Calculated properties

Compound & Symmetry & Case & Theory & Result & measured \\
\hline
HfMn$_6$Ga$_4$Al$_2$ & Immm, orthorhombic & - & DFT (PBE) & lattice constant a 4.993 Å; lattice constant b 8.443 Å; lattice constant c 8.597 Å & - \\
ordered In$_{0.8}$Ga$_{0.2}$P$_{0.6}$As$_{0.4}$ & R3m, rhombohedral & biaxial ε$_∥$ = -1.2%, (0001) plane & DFT (PBEsol) & lattice constant a 4.105 Å; lattice constant c 51.40 Å; density 5.125 g/cm³; mean distance to the nearest neighbour 2.511 Å; shortest distance from As to its first shell of neighbours 2.445 Å; longest distance from As to its first shell of neighbours 2.620 Å & - \\
Co$_2$PbSb$_3$O$_8$ & Ama2, orthorhombic & - & PBE+U & lattice constant a 6.098 Å; lattice constant b 12.22 Å; lattice constant c 12.09 Å & - \\
CuAu-ordered Ga2PAs & P-4m2 & +0.8% biaxial strain in the (001) plane & DFT (PBE) & lattice constant a 4.008 Å; lattice constant c 5.589 Å; density 4.538 g/cm³; mean distance to the nearest neighbour 2.429 Å; shortest distance from Ga to its first shell of neighbours 2.414 Å; longest distance from Ga to its first shell of neighbours 2.473 Å & - \\
VSn$_2$S$_6$ & P$\bar{3}$m1, trigonal & biaxial ε$_∥$ = +2%, (0001) plane & PBE+D3(BJ) & lattice constant a 3.621 Å; lattice constant c 16.66 Å; density 4.221 g/cm³; mean distance to the nearest neighbour 2.526 Å; shortest distance from S to its first shell of neighbours 2.438 Å; longest distance from S to its first shell of neighbours 2.571 Å & - \\
CuBiSe$_2$ & R$\bar{3}$m, rhombohedral & - & r2SCAN meta-GGA & lattice constant a 4.034 Å; lattice constant c 19.09 Å; density 7.969 g/cm³; mean distance to the nearest neighbour 2.762 Å & - \\
CrSb2 & Fdd2 & -3% biaxial strain in the (010) plane & DFT (PBE) & lattice constant a 11.69 Å; lattice constant b 14.05 Å; lattice constant c 6.444 Å; density 7.419 g/cm³; mean distance to the nearest neighbour 2.659 Å; shortest distance from Sb to its first shell of neighbours 2.658 Å & unstrained CrSb2 (loellingite, Pnnm): density 7.24 g/cm³ \\
TiNbCuAl$_5$ & P4/mmm, tetragonal & biaxial ε$_∥$ = +2%, (001) plane & r2SCAN meta-GGA & lattice constant a 3.874 Å; lattice constant c 8.460 Å; density 4.438 g/cm³; mean distance to the nearest neighbour 2.739 Å; shortest distance from Nb to its first shell of neighbours 2.739 Å; longest distance from Nb to its first shell of neighbours 2.920 Å & - \\
BiSbTe & P3m1, trigonal & - & PBE+D3(BJ) & lattice constant a 4.377 Å; lattice constant c 17.51 Å; density 7.859 g/cm³; mean distance to the nearest neighbour 3.034 Å & - \\
Pt$_3$Ni$_4$ & Cm, monoclinic & treated as non-magnetic & DFT (PBE) & lattice constant a 8.350 Å; lattice constant b 3.740 Å; lattice constant c 5.884 Å; density 14.97 g/cm³; mean distance to the nearest neighbour 2.561 Å & - \\
PbSiGe6 & Amm2 & +1.6% uniaxial strain along [010] & DFT (PBE) & lattice constant a 4.139 Å; lattice constant b 8.465 Å; lattice constant c 11.78 Å; density 5.399 g/cm³; mean distance to the nearest neighbour 2.529 Å; shortest distance from Si to its first shell of neighbours 2.521 Å & - \\
Y2CdSe4 & Fd-3m & at 0.5 GPa & DFT-LDA & lattice constant a 11.45 Å; density 5.362 g/cm³; mean distance to the nearest neighbour 2.653 Å; shortest distance from Y to its first shell of neighbours 2.798 Å; longest distance from Y to its first shell of neighbours 2.798 Å; change in volume -0.720 % & Y2CdSe4 (spinel, Fd-3m) at ambient pressure: a = 11.65 Å \\
YTaSe4 & #36 & at 1.5 GPa & DFT (PBE) & lattice constant a 5.030 Å; lattice constant b 17.37 Å; lattice constant c 6.807 Å; density 6.541 g/cm³; mean distance to the nearest neighbour 2.599 Å & - \\
TiVP$_4$O$_{14}$ & P1, triclinic & biaxial ε$_∥$ = -2%, (001) plane & DFT (PBE) & lattice constant a 4.792 Å; lattice constant b 6.817 Å; lattice constant c 8.302 Å; density 2.831 g/cm³; mean distance to the nearest neighbour 1.573 Å; shortest distance from O to its first shell of neighbours 1.519 Å & - \\
RbSn$_2$PCl$_6$ & P4/mmm, tetragonal & - & DFT (PBEsol) & lattice constant a 5.286 Å; lattice constant c 10.78 Å; density 3.123 g/cm³; mean distance to the nearest neighbour 2.867 Å & - \\
GaAlSb2 & R3m & -1.5% uniaxial strain along [0001] & DFT (PBEsol) & lattice constant a 4.358 Å; lattice constant c 20.95 Å; density 4.919 g/cm³; mean distance to the nearest neighbour 2.641 Å; shortest distance from Ga to its first shell of neighbours 2.632 Å; longest distance from Ga to its first shell of neighbours 2.654 Å & - \\
BaPbHf$_2$O$_6$ & P4/mmm, tetragonal & biaxial ε$_∥$ = -4.5%, (001) plane & DFT (PBEsol) & lattice constant a 3.946 Å; lattice constant c 8.477 Å; density 10.03 g/cm³; mean distance to the nearest neighbour 2.166 Å; shortest distance from Hf to its first shell of neighbours 1.973 Å; longest distance from Hf to its first shell of neighbours 2.143 Å & - \\
WPO$_5$ & Pnma, orthorhombic & -1% axial strain in the [010] direction & DFT (PBEsol) & lattice constant a 11.25 Å; lattice constant b 5.270 Å; lattice constant c 6.676 Å; density 4.947 g/cm³; mean distance to the nearest neighbour 1.623 Å; shortest distance from O to its first shell of neighbours 1.523 Å & WPO5 (Pnma): a = 11.188, b = 5.228, c = 6.558 Å (single crystal, single-crystal X-ray diffraction at room temperature, on the paper's own axes) \\
Eu$_2$NiGa$_3$ & P6$_3$/mmc, hexagonal & - & PBE+U & lattice constant a 5.793 Å; lattice constant c 8.560 Å & - \\
Ta2VCrNi2 & Amm2 & - & DFT (PBE) & lattice constant a 8.068 Å; lattice constant b 4.857 Å; lattice constant c 8.361 Å & - \\
BaSrNb2O6 & Fm-3m & - & DFT-LDA & lattice constant a 8.029 Å; density 6.504 g/cm³; mean distance to the nearest neighbour 2.173 Å; shortest distance from Nb to its first shell of neighbours 2.007 Å; longest distance from Nb to its first shell of neighbours 2.007 Å & - \\
Ta$_2$WMo$_2$ & C2/m, monoclinic & biaxial ε$_∥$ = +0.5%, (001) plane & DFT (PBEsol) & lattice constant a 13.15 Å; lattice constant b 4.519 Å; lattice constant c 2.769 Å; density 15.04 g/cm³; mean distance to the nearest neighbour 2.745 Å; shortest distance from Mo to its first shell of neighbours 2.740 Å & - \\
ordered Rb$_{0.5}$K$_{0.5}$H$_2$N & Pm, monoclinic & -0.75% axial strain in the [100] direction & DFT-LDA & lattice constant a 4.520 Å; lattice constant b 3.698 Å; lattice constant c 6.102 Å; density 2.575 g/cm³; mean distance to the nearest neighbour 1.464 Å; shortest distance from K to its first shell of neighbours 2.750 Å & - \\
Pb$_2$Bi$_2$Se$_5$ & P$\bar{3}$m1, trigonal & biaxial ε$_∥$ = -1%, (0001) plane & rev-vdW-DF2 & lattice constant a 4.204 Å; lattice constant c 16.95 Å; density 7.857 g/cm³; mean distance to the nearest neighbour 2.971 Å; shortest distance from Pb to its first shell of neighbours 3.048 Å; longest distance from Pb to its first shell of neighbours 3.058 Å & unstrained Pb2Bi2Se5 (Pb2Bi2Se5 type, P-3m1): a = 4.22, c = 16.42 Å \\